With r²SCAN, we obtain for Sr6NbO8 [No. 225] a highest magnetic moment on any atom of 0.42 Bohr magnetons, a saturation magnetisation μ_0M_s of 0.00 T and an energy by which FM order is favored over the best competing order of -10 meV per magnetic atom.
Calculations on Co4Ge5 [No. 116] with r²SCAN yield a highest magnetic moment on any atom of 0.65 Bohr magnetons, a saturation magnetisation μ_0M_s of 0.00 T and an absolute DOS spin polarization at E_F of 14 %.
With r²SCAN, we obtain for Y19Ir4In17 [No. 83] (remark: the magnetic order is undecided) a highest magnetic moment on any atom of 0.23 Bohr magnetons, a saturation magnetisation μ_0M_s of 0.01 T, an absolute DOS spin polarization at E_F of 5 % and an energy by which FM order is favored over the best competing order of 3 meV per magnetic atom.
Calculations on Mg2CoGa2 [No. 139] with r²SCAN yield a highest magnetic moment on any atom of 1.06 Bohr magnetons, a saturation magnetisation μ_0M_s of 0.15 T, an absolute DOS spin polarization at E_F of 2 % and an energy by which FM order is favored over the best competing order of 15 meV per magnetic atom.
Calculations on CuRe2O8 [P-1] with r2SCAN+U+rVV10 (remark: the magnetic order is undecided) yield a highest magnetic moment on any atom of 0.77 Bohr magnetons, a saturation magnetisation μ_0M_s of 0.07 T and an energy by which FM order is favored over the best competing order of 0.0 meV per magnetic atom. Experimentally, CuRe2O8 (C2/m) has a saturation moment per atom of 0.09091 μB (powder, 2 K, VSM M-H curve to 9 T).
Calculations on KGd3O2NI3 [No. 69] with HSEsol yield a highest magnetic moment on any atom of 6.85 Bohr magnetons, a saturation magnetisation μ_0M_s of 0.00 T and an energy by which FM order is favored over the best competing order of -4 meV per magnetic atom.
Calculations on MnTi4SnO12 [No. 65] with r2SCAN+U yield a highest magnetic moment on any atom of 2.62 Bohr magnetons, a saturation magnetisation μ_0M_s of 0.00 T and an energy by which FM order is favored over the best competing order of -4 meV per magnetic atom.
With r²SCAN, we obtain for Sc4Nb4F27 [No. 2] (remark: the magnetic order is undecided) a highest magnetic moment on any atom of 0.78 Bohr magnetons and an energy by which FM order is favored over the best competing order of -1 meV per magnetic atom.
With r²SCAN, we obtain for cobalt monosilicide [No. 62] a highest magnetic moment on any atom of 0.71 Bohr magnetons, a saturation magnetisation μ_0M_s of 0.00 T and an energy by which FM order is favored over the best competing order of -31 meV per magnetic atom.
Calculations on V2Mn3Co [No. 123] with r²SCAN yield a highest magnetic moment on any atom of 2.95 Bohr magnetons, a saturation magnetisation μ_0M_s of 0.79 T and an absolute DOS spin polarization at E_F of 24 %.
Calculations on Fe2GaAlB2 [No. 25] with r²SCAN (remark: the magnetic order is undecided) yield a highest magnetic moment on any atom of 1.46 Bohr magnetons, a saturation magnetisation μ_0M_s of 0.48 T and an absolute DOS spin polarization at E_F of 7 %.
Calculations on Ba7Ca8Ni(O2)16 [No. 1] with PBE0 (remark: the magnetic order is undecided) yield a highest magnetic moment on any atom of 1.60 Bohr magnetons and a saturation magnetisation μ_0M_s of 0.03 T.
Calculations on Mn3Bi [No. 63] with r²SCAN yield a highest magnetic moment on any atom of 4.23 Bohr magnetons, a saturation magnetisation μ_0M_s of 0.00 T, an absolute DOS spin polarization at E_F of 0.00 % and an energy by which FM order is favored over the best competing order of -107 meV per magnetic atom.
Calculations on LiSc5Al2 [P4/mmm] with r²SCAN yield a highest magnetic moment on any atom of 0.36 Bohr magnetons, a saturation magnetisation μ_0M_s of 0.00 T, an absolute DOS spin polarization at E_F of 0.00 % and an energy by which FM order is favored over the best competing order of -10 meV per magnetic atom.
With r2SCAN+U, we obtain for α-cupric nitrate a highest magnetic moment on any atom of 0.70 Bohr magnetons, a saturation magnetisation μ_0M_s of 0.00 T and an energy by which FM order is favored over the best competing order of -13 meV per magnetic atom.
Calculations on Mn8Ga2Al7Sn [P4/nmm] with r²SCAN yield a highest magnetic moment on any atom of 3.34 Bohr magnetons, a saturation magnetisation μ_0M_s of 0.00 T, an absolute DOS spin polarization at E_F of 0.00 % and an energy by which FM order is favored over the best competing order of -43 meV per magnetic atom.
Calculations on Pr2Br5 [No. 11] with r2SCAN+rVV10 (remark: 4f moments left out; the magnetic order is undecided) yield a highest magnetic moment on any atom of 0.18 Bohr magnetons, a saturation magnetisation μ_0M_s of 0.00 T and an energy by which FM order is favored over the best competing order of -1 meV per magnetic atom.
Calculations on Heusler Co2TiGa with r²SCAN yield a highest magnetic moment on any atom of 1.17 Bohr magnetons, a saturation magnetisation μ_0M_s of 0.00 T, an absolute DOS spin polarization at E_F of 0.00 % and an energy by which FM order is favored over the best competing order of -41 meV per magnetic atom. In the lab, Co2TiGa (Fm-3m) shows a saturation moment per atom of 0.205 μB (L2_1).
With r²SCAN, we obtain for Sr2FeCrO8 [No. 2] a highest magnetic moment on any atom of 1.27 Bohr magnetons, a saturation magnetisation μ_0M_s of 0.00 T and an energy by which FM order is favored over the best competing order of -3 meV per magnetic atom.
Calculations on ScV2O4 [No. 227] with r²SCAN (remark: the magnetic order is undecided) yield a highest magnetic moment on any atom of 1.80 Bohr magnetons, a saturation magnetisation μ_0M_s of 0.00 T and an absolute DOS spin polarization at E_F of 0.00 %.
With r²SCAN, we obtain for GdIn31O48 [No. 148] (remark: the magnetic order is undecided) a highest magnetic moment on any atom of 6.85 Bohr magnetons, a saturation magnetisation μ_0M_s of 0.08 T and an energy by which FM order is favored over the best competing order of 0.0 meV per magnetic atom.
With r²SCAN, we obtain for Sc2ZrTi2C4 [No. 12] (remark: the magnetic order is undecided) a highest magnetic moment on any atom of 0.06 Bohr magnetons, a saturation magnetisation μ_0M_s of 0.08 T and an absolute DOS spin polarization at E_F of 43 %.
With r2SCAN+rVV10, we obtain for Ba4IrO6 [No. 167] a highest magnetic moment on any atom of 0.46 Bohr magnetons and a saturation magnetisation μ_0M_s of 0.00 T.
Calculations on Cu2FeS3 [Cc] with r²SCAN yield a highest magnetic moment on any atom of 3.33 Bohr magnetons, a saturation magnetisation μ_0M_s of 0.00 T, an absolute DOS spin polarization at E_F of 0.00 % and an energy by which FM order is favored over the best competing order of -44 meV per magnetic atom.
With r²SCAN, we obtain for Ag21Hg3Si7BO32 [R3] (remark: the magnetic order is undecided) a highest magnetic moment on any atom of 0.19 Bohr magnetons, a saturation magnetisation μ_0M_s of 0.08 T, an absolute DOS spin polarization at E_F of 63 % and an energy by which FM order is favored over the best competing order of 3.3 meV per magnetic atom.
Calculations on Mg2VF6 [No. 136] with r2SCAN+U (remark: the magnetic order is undecided) yield a highest magnetic moment on any atom of 2.28 Bohr magnetons, a saturation magnetisation μ_0M_s of 0.34 T and an energy by which FM order is favored over the best competing order of 0.0 meV per magnetic atom.
With r²SCAN, we obtain for HfZrCo2Al8Sb4 [I4/mmm] a highest magnetic moment on any atom of 1.74 Bohr magnetons, a saturation magnetisation μ_0M_s of 0.00 T, an absolute DOS spin polarization at E_F of 0.00 % and an energy by which FM order is favored over the best competing order of -20 meV per magnetic atom.
Calculations on Hg3Cd8TcTe8Se4 [Cm] with r2SCAN+rVV10 (remark: the magnetic order is undecided) yield a highest magnetic moment on any atom of 3.30 Bohr magnetons, a saturation magnetisation μ_0M_s of 0.00 T and an energy by which FM order is favored over the best competing order of -13 meV per magnetic atom.
With r²SCAN, we obtain for ScZr2N [No. 164] a highest magnetic moment on any atom of 0.10 Bohr magnetons, a saturation magnetisation μ_0M_s of 0.00 T, an absolute DOS spin polarization at E_F of 0.00 % and an energy by which FM order is favored over the best competing order of -40 meV per magnetic atom.
With HSE06, we obtain for CeIn(BO3)2 [No. 148] (remark: the magnetic order is undecided) a highest magnetic moment on any atom of 0.95 Bohr magnetons, a saturation magnetisation μ_0M_s of 0.10 T and an energy by which FM order is favored over the best competing order of 0.0 meV per magnetic atom.
Calculations on GdHg7Zn8PSe8S7 [No. 8] with r2SCAN+rVV10 (remark: the magnetic order is undecided) yield a highest magnetic moment on any atom of 6.96 Bohr magnetons, a saturation magnetisation μ_0M_s of 0.11 T and an energy by which FM order is favored over the best competing order of 0.0 meV per magnetic atom.
Calculations on Ca3La2Ni7 [No. 164] with r2SCAN+rVV10 (remark: the magnetic order is undecided) yield a highest magnetic moment on any atom of 0.37 Bohr magnetons, a saturation magnetisation μ_0M_s of 0.01 T and an absolute DOS spin polarization at E_F of 9 %.